| formula | symmetry | case | theory | remark | result | observed |
|---|---|---|---|---|---|---|
| W2Nb | Fd-3m, no. 227 | - | r²SCAN | - | electron mean free path at 300 K 1.954 nm | - |
| Zr3S4Se2 | C2/m, no. 12 | lattice parameters set to Sn3S4Se2 values | LDA | - | theoretical band gap Eg 0.5 eV | - |
| CuRuZr4 | Cmmm, no. 65 | - | r2SCAN+rVV10 | - | DOS within ~0.2 eV of EF 0.585 states/eV per atom | - |
| Sr2YNbO6 | C2/m | - | BEEF-vdW | doubtful | direction-averaged hole mass mh (harmonic mean) 2.564 m0 | - |
| SnNi8Y2Ge | Immm, no. 71 | - | PBEsol | - | longitudinal sound velocity vl (polycrystalline) 5.502 km/s; isotropic aggregate VS 2.892 km/s; Debye temperature from elastic constants 398.0 K | - |
| CsRbNa4Cu2S4 | Cmmm | - | BEEF-vdW | - | electron band mass 0.38 m0 | - |
| gallium monophosphide | I4mm, no. 107 | - | PBEsol | - | basal-plane ρλ 8.450 10⁻¹⁶ Ω m²; ρ × λ parallel to the c axis 23.06 10⁻¹⁶ Ω m² | - |
| InZnAu4La | I-4m2, no. 119 | - | PBEsol | - | DOS within ~0.2 eV of EF 0.372 states/eV per atom; GH 31.61 GPa; isotropic Young's modulus in the Voigt–Reuss–Hill (VRH) scheme 86.89 GPa; C11 171.3 GPa; C12 103.3 GPa; C13 74.15 GPa | - |
| rock-salt InN | Fm-3m | +3% uniaxial strain along [110] | optB88-vdW | without LO-TO splitting | maximum zone-center phonon frequency (no LO-TO splitting) 296 cm^-1 | InN (F-43m): highest zone-centre phonon 457 cm⁻¹ (film, Raman scattering) |
| CrY2N | R-3m, no. 166 | (0001)-plane biaxial strain: +1.5% | HSE06 | - | magnetic moment 0.8 μB/atom | - |
| In3Rh2 | P-3m1, no. 164 | at 4 GPa | rMS-RPBEl | - | DOS within ~0.2 eV of EF 0.629 states/eV per atom | - |
| Zn2TeS | Pmc21, no. 26 | - | LDA | doubtful: it includes the strain energy of another functional's geometry | mixing energy relative to ZnS and ZnTe in the P63mc structure 42.99 meV/atom | - |